{"formula": "orthorhombic ordered Hf0.2Zr0.8", "sg": "Immm", "case": "biaxial ε∥ = -2%, (010) plane", "xc": "r2SCAN+SOC", "density of states within about 0.2 eV of the Fermi level [states/eV per atom]": 0.815, "energy relative to the unstrained cell [meV/atom]": 12.00, "mean in-plane stress, positive in tension [GPa]": -4.400}
{"formula": "hexagonal LuAuSi", "sg": "P63/mmc", "xc": "GGA-PBEsol", "remark": "doubtful", "density of states within about 0.2 eV of the Fermi level [states/eV per atom]": 0.335}
{"formula": "tetragonal NbIr4", "sg": "I4/m", "xc": "LDA", "density of states within about 0.2 eV of the Fermi level [states/eV per atom]": 0.829}
{"formula": "orthorhombic Ti4Mo3Rh", "sg": "Pmmm", "xc": "BEEF-vdW", "density of states within about 0.2 eV of the Fermi level [states/eV per atom]": 1.202}
{"formula": "orthorhombic V2Al", "sg": "Cmcm", "case": "biaxial ε∥ = +1%, (010) plane", "xc": "r2SCAN+D3(BJ)-ATM", "density of states within about 0.2 eV of the Fermi level [states/eV per atom]": 0.837, "energy relative to the unstrained cell [meV/atom]": 1.637, "mean in-plane stress, positive in tension [GPa]": 1.806}
{"formula": "Ta2V2CN", "sg": "Imm2", "xc": "HSE06", "density of states within about 0.2 eV of the Fermi level [states/eV per atom]": 0.562}
{"formula": "β-Sn", "sg": "I41/amd", "case": "+1% uniaxial strain along [100]", "xc": "GGA-PBEsol", "density of states within about 0.2 eV of the Fermi level [states/eV per atom]": 0.468, "mean Fermi velocity [10⁵ m/s]": 12.78, "energy relative to the unstrained cell [meV/atom]": 0.188, "uniaxial stress, positive in tension [GPa]": 0.257}
{"formula": "hexagonal YPdP", "sg": "P63/mmc", "case": "biaxial ε∥ = +2%, (0001) plane", "xc": "r²SCAN", "remark": "doubtful: the average over energy may be far from the value at the Fermi level itself, and can even change the other way", "density of states within about 0.2 eV of the Fermi level [states/eV per atom]": 0.304}
{"formula": "AuPdSn", "sg": "P4/nmm", "case": "on the lattice of AuInSn", "xc": "LDA", "remark": "doubtful: a control may not isolate what it is meant to, or may not be quite as described", "density of states within about 0.2 eV of the Fermi level [states/eV per atom]": 0.662}
{"formula": "rock salt CdSe", "case": "0.5 GPa", "xc": "vdW-DF3-opt1", "density of states within about 0.2 eV of the Fermi level [states/eV per atom]": 0.333, "mean Fermi velocity [10⁵ m/s]": 4.236}
{"formula": "1T-PtTe2", "case": "under uniaxial strain of +0.5% in the [11-20] direction", "xc": "GGA-PBEsol", "density of states within about 0.2 eV of the Fermi level [states/eV per atom]": 0.416, "mean Fermi velocity [10⁵ m/s]": 5.801, "energy relative to the unstrained cell [meV/atom]": 0.196, "uniaxial stress, positive in tension [GPa]": 0.601}
{"formula": "orthorhombic Ta2NbSb", "sg": "Ama2", "xc": "r²SCAN", "density of states within about 0.2 eV of the Fermi level [states/eV per atom]": 0.417}
{"formula": "tetragonal Sc2Se", "sg": "P4/nmm", "xc": "LDA", "density of states within about 0.2 eV of the Fermi level [states/eV per atom]": 0.917}
{"formula": "orthorhombic GaInNAs", "sg": "Pmn21", "xc": "OFR2", "density of states within about 0.2 eV of the Fermi level [states/eV per atom]": 0.020}
{"formula": "FePtNi2", "sg": "P4/mmm", "xc": "r²SCAN", "density of states within about 0.2 eV of the Fermi level [states/eV per atom]": 0.543, "mean Fermi velocity [10⁵ m/s]": 4.006, "spin polarisation near the Fermi level [%]": -60.31, "largest spin moment on one atom [μB]": 3.368}
{"formula": "LaGeAl", "sg": "P63/mmc", "xc": "rVV10", "remark": "doubtful", "density of states within about 0.2 eV of the Fermi level [states/eV per atom]": 0.315}
{"formula": "orthorhombic Sn5Si2C", "sg": "Cmm2", "xc": "GGA-PBEsol", "density of states within about 0.2 eV of the Fermi level [states/eV per atom]": 0.370}
{"formula": "rhombohedral Sn2Cd3SeTe4", "sg": "R-3m", "xc": "rVV10", "remark": "doubtful", "density of states within about 0.2 eV of the Fermi level [states/eV per atom]": 0.255}
{"formula": "Rh5Ni", "sg": "P4/mmm", "case": "+2% uniaxial strain along [001]", "xc": "r2SCAN-L", "density of states within about 0.2 eV of the Fermi level [states/eV per atom]": 1.554, "energy relative to the unstrained cell [meV/atom]": 3.642, "uniaxial stress, positive in tension [GPa]": 4.534}
{"formula": "orthorhombic MnPt", "sg": "Pmma", "xc": "r2SCAN-L", "remark": "not the ground state", "density of states within about 0.2 eV of the Fermi level [states/eV per atom]": 0.352, "spin polarisation near the Fermi level [%]": -22.61, "largest spin moment on one atom [μB]": 4.016, "experiment": "MnPt (P4/mmm): ordered moment 4.3 μB (powder, for Mn, 295 K, neutron diffraction)"}
{"formula": "tetragonal IrPt2Pd", "sg": "P4/mmm", "xc": "GGA-PBEsol", "density of states within about 0.2 eV of the Fermi level [states/eV per atom]": 1.701, "mean Fermi velocity [10⁵ m/s]": 2.992, "shear modulus (Hill average) [GPa]": 94.23, "Young's modulus (Hill average) [GPa]": 254.3, "elastic constant C11 [GPa]": 397.5, "elastic constant C12 [GPa]": 217.7}
{"formula": "orthorhombic VPd", "sg": "Pmma", "case": "under uniaxial strain of -0.75% in the [100] direction", "xc": "AM05", "density of states within about 0.2 eV of the Fermi level [states/eV per atom]": 1.210, "mean Fermi velocity [10⁵ m/s]": 2.735, "energy relative to the unstrained cell [meV/atom]": 0.722, "uniaxial stress, positive in tension [GPa]": -2.270}
{"formula": "hexagonal Ga2Sb", "sg": "P63/mmc", "xc": "optB86b-vdW", "remark": "doubtful", "density of states within about 0.2 eV of the Fermi level [states/eV per atom]": 0.415}
{"formula": "ScPt5Al2", "sg": "I4/mmm", "case": "on the lattice of YPt5Al2", "xc": "r²SCAN", "density of states within about 0.2 eV of the Fermi level [states/eV per atom]": 0.203}
{"formula": "trigonal Nb4V3Mo2", "sg": "P-3m1", "xc": "GGA-PBEsol", "density of states within about 0.2 eV of the Fermi level [states/eV per atom]": 1.115, "shear modulus (Hill average) [GPa]": 49.08, "Young's modulus (Hill average) [GPa]": 136.3, "elastic constant C11 [GPa]": 265.8, "elastic constant C12 [GPa]": 165.1, "elastic constant C13 [GPa]": 176.0}
{"formula": "rhombohedral CdTi2C", "sg": "R3m", "xc": "rMS-RPBEl", "density of states within about 0.2 eV of the Fermi level [states/eV per atom]": 0.599, "mean Fermi velocity [10⁵ m/s]": 3.257}
{"formula": "rhombohedral YNiGe2", "sg": "R-3m", "xc": "OFR2", "density of states within about 0.2 eV of the Fermi level [states/eV per atom]": 0.312, "mean Fermi velocity [10⁵ m/s]": 6.162}
{"formula": "Mn2Fe3", "sg": "Fmmm", "case": "at 6 GPa", "xc": "HSE12s", "density of states within about 0.2 eV of the Fermi level [states/eV per atom]": 0.416, "spin polarisation near the Fermi level [%]": -44.16, "largest spin moment on one atom [μB]": 4.235}
{"formula": "rhombohedral VB2", "sg": "R-3m", "case": "under uniaxial strain of +0.8% in the [0001] direction", "xc": "r²SCAN", "density of states within about 0.2 eV of the Fermi level [states/eV per atom]": 0.189, "energy relative to the unstrained cell [meV/atom]": 0.994, "uniaxial stress, positive in tension [GPa]": 4.510}
{"formula": "cubic MgRhCuGa", "sg": "F-43m", "xc": "HSE06", "density of states within about 0.2 eV of the Fermi level [states/eV per atom]": 0.354, "mean Fermi velocity [10⁵ m/s]": 9.131, "shear modulus (Hill average) [GPa]": 35.19, "Young's modulus (Hill average) [GPa]": 96.80, "elastic constant C11 [GPa]": 142.2, "elastic constant C12 [GPa]": 122.8}
{"formula": "NiHfN2", "sg": "I41/amd", "xc": "r²SCAN", "remark": "not the ground state; doubtful", "density of states within about 0.2 eV of the Fermi level [states/eV per atom]": 0.444}
{"formula": "LaZnSi", "sg": "I41md", "xc": "LDA", "density of states within about 0.2 eV of the Fermi level [states/eV per atom]": 0.752}